Compound  Symmetry  System  Functional  Result  expt.
ScInN2  P-4m2  -  GW (G₀W₀@PBE)  theoretical lowest direct bandgap 2.752 eV  -
rock salt PbTe  Fm-3m  ε_biax = +2.25% in the (001) plane, all other strains zero  GFN1-xTB (tight binding)  strain energy 27.43 meV/atom; ⟨σ∥⟩ (tension positive) 6.099 GPa  -
TiP-type ZrAs  P63/mmc  +1% biaxial strain in the (0001) plane  DFT (r2SCAN)  theoretical band-gap energy 0.00 eV  unstrained ZrAs (P63/mmc): band gap 0 eV (metallic, no gap)
MoPt2-type VPt2  -  -  DFT (LDA)  volume per atom 13.9 Å3/atom  volume 14.39 Å³/atom (diffraction)
AlGaN2  R-3m  fixed ScGaN2 cell  WC  directionally averaged hole effective mass (harmonic mean) 0.755 m_e  -
fluorite-type AuIn2  -  -  DFT-PBE  average DOS within approximately ±0.2 eV of the Fermi level 0.352 states/eV per atom; ⟨vF⟩ 11.57 10⁵ m/s; Drude plasma energy ħω_p averaged over directions 7.110 eV; ⟨ρλ⟩ (orientational average) 11.78 10⁻¹⁶ Ω m²  -
KAs4O6Cl  P6/mmm  -  DFT (LDA)  directionally averaged hole effective mass (harmonic mean) 1.276 m_e  -
V3Co  Pm-3n  -  DFT-PBEsol  average DOS within approximately ±0.2 eV of the Fermi level 0.798 states/eV per atom; polycrystalline shear modulus in the Voigt-Reuss-Hill approximation 118.4 GPa; Young's modulus (Voigt–Reuss–Hill average) 303.5 GPa; elastic constant C11 442.8 GPa; elastic constant C12 125.8 GPa; elastic constant C44 97.29 GPa  -
tetragonal LaC2  -  under biaxial strain of -1.2% in the (001) plane  WC  volume per atom 16.3 Å3/atom  unstrained LaC2 (I4/mmm): volume 16.95 Å³/atom (diffraction)
Nb3CN2  I4/mmm  -  PET-OMat-S (machine-learned potential)  frequency of the lowest Γ-point optical mode (negative values denote imaginary frequencies) 123.8 1/cm  -
beta-cristobalite SiO2  I-42d  -  DFT-PBEsol  directionally averaged hole effective mass (harmonic mean) 3.142 m_e  -
AlAs  -  under biaxial strain of -0.75% in the (001) plane  hybrid DFT (HSE06)  theoretical band-gap energy 2.15 eV  unstrained AlAs (F-43m): band gap 2.16 eV (298 K)